Calculated properties

* chalcopyrite copper indium ditelluride: r²SCAN+D4 theoretical widest band gap in the vicinity of the Fermi level 0.480 eV, theoretical gap between the highest occupied and lowest unoccupied levels 0.480 eV; vs experiment: band gap 0.95 eV